{"formula": "Ga2PSb", "sg": "P3m1", "xc": "revTPSS", "density of states within about 0.2 eV of the Fermi level [states/eV per atom]": 0.041}
{"formula": "rhombohedral Te3MoO12", "sg": "No. 148", "case": "-0.5% (0001) biaxial strain", "xc": "PBE", "lattice constant a [Å]": 10.44, "lattice constant c [Å]": 6.449, "density [g/cm³]": 5.495, "mean distance to the nearest neighbour [Å]": 1.924, "shortest distance from Mo to its first shell of neighbours [Å]": 1.905, "longest distance from Mo to its first shell of neighbours [Å]": 1.905}
{"formula": "Ag5FBr4", "sg": "I4/mmm", "case": "at 6 GPa", "xc": "r²SCAN", "volume [Å³ per atom]": 21.4}
{"formula": "monoclinic Ti2NiAl5", "sg": "No. 3", "case": "under an applied pressure of 16 GPa", "xc": "EAM (force field)", "volume [Å³ per atom]": 14.3}
{"formula": "TiTaW6", "sg": "Pmmm", "case": "-0.8% biaxial strain in the (001) plane", "xc": "r²SCAN", "longest distance from W to its first shell of neighbours [Å]": 2.773, "strain normal to the (001) plane [%]": 0.775}
{"formula": "TiMoN2", "sg": "P-6m2", "xc": "PBE", "density of states within about 0.2 eV of the Fermi level [states/eV per atom]": 0.342, "mean Fermi velocity [10⁵ m/s]": 2.084}
{"formula": "PbI2", "case": "sheet", "xc": "revPBE", "ionization potential [eV]": 6.31}
{"formula": "trigonal MnSiSb2", "sg": "No. 156", "case": "-1.5% (0001) biaxial strain", "xc": "PBEsol", "computed band gap [eV]": 0.00}
{"formula": "GaS", "case": "sheet", "xc": "HSE06@PBE", "computed band gap [eV]": 3.35}
{"formula": "tetragonal ordered AlP0.4As0.4Sb0.2", "sg": "No. 119", "case": "cell parameters taken from Ga5P2As2Sb", "xc": "PBEsol", "mean distance to the nearest neighbour [Å]": 2.433, "mean distance from the Al site to its 4 nearest neighbours [Å]": 2.453}
{"formula": "orthorhombic NbMoN2", "sg": "No. 25", "xc": "PBE", "remark": "without LO-TO splitting", "top optical phonon [cm⁻¹]": 586}
{"formula": "tetragonal ordered Si2.5Ge0.5C2", "sg": "No. 82", "case": "+1% (001) biaxial strain", "xc": "PBE", "remark": "without LO-TO splitting", "top optical phonon [cm⁻¹]": 733}
{"formula": "monoclinic ordered Mg0.5Zn0.5O", "sg": "No. 8", "xc": "HSE06+D3(BJ)-ATM", "computed smallest direct gap [eV]": 3.789, "measured": "Mg0.5Zn0.5O (alloy, P63mc): band gap = 4.5 eV (film)"}
{"formula": "tetragonal ordered TiTa0.5Nb0.5Ru2", "sg": "No. 123", "xc": "PBEsol", "volume [Å³ per atom]": 14.8}
{"formula": "In3GaAs4", "sg": "Pmm2", "case": "+2% biaxial strain in the (001) plane, other dimensions held", "xc": "SevenNet-0 (machine-learned potential)", "energy relative to the unstrained cell [meV/atom]": 6.664, "mean in-plane stress, positive in tension [GPa]": 1.813}
{"formula": "3R-MoSe2", "case": "+1.5% (0001) biaxial strain", "xc": "rev-vdW-DF2", "remark": "without LO-TO splitting", "top optical phonon [cm⁻¹]": 333, "measured": "MoSe2 (bilayer, P63/mmc): highest zone-centre phonon = 354 cm⁻¹ (few layers, 2 layers, 4 K, near-resonant Raman)"}
{"formula": "monoclinic Au2CuSn3", "sg": "No. 12", "case": "+2% strain applied along the [010] axis", "xc": "MACE-MPA-0 (machine-learned potential)", "volume [Å³ per atom]": 22.5}
{"formula": "tetragonal Ca2BiNbO6", "sg": "No. 87", "case": "cell parameters taken from Sr2BiNbO6", "xc": "TPSS", "hole mass (harmonic mean over directions) [m_e]": 0.476}
{"formula": "hexagonal SiO2", "sg": "No. 181", "case": "under biaxial strain of -2.4% in the (0001) plane, other dimensions fixed", "xc": "PBE", "computed smallest direct gap [eV]": 5.986, "measured": "unstrained SiO2 (P42/mnm): optical gap = 8.75 eV (single crystal, 290 K, optical absorption threshold)"}
{"formula": "AuAlGa", "sg": "F-43m", "xc": "r²SCAN", "elastic constant C44 [GPa]": 42.87, "Poisson's ratio (Hill average)": 0.371, "longitudinal speed of sound in a polycrystal [km/s]": 4.113, "transverse speed of sound in a polycrystal [km/s]": 1.859, "elastic Debye temperature [K]": 237.0}
{"formula": "monoclinic AsSb3", "sg": "No. 8", "xc": "LDA", "remark": "doubtful", "density of states within about 0.2 eV of the Fermi level [states/eV per atom]": 0.143}
{"formula": "monoclinic Li2FeO3", "sg": "No. 12", "xc": "vdW-DF", "remark": "doubtful: the average over energy may be far from the value at the Fermi level itself, and can even change the other way", "spin polarisation near the Fermi level [%]": -99.84}
{"formula": "rhombohedral Sb2Se3", "sg": "R-3m", "xc": "SevenNet-l3i5+D3(BJ) (machine-learned potential)", "shear modulus (Hill average) [GPa]": 20.68, "Young's modulus (Hill average) [GPa]": 54.26, "elastic constant C11 [GPa]": 82.13, "elastic constant C12 [GPa]": 34.33, "elastic constant C13 [GPa]": 37.20, "elastic constant C33 [GPa]": 57.04}
{"formula": "MoS2", "case": "ultrathin sheet", "xc": "RPBE", "ionization potential [eV]": 5.82}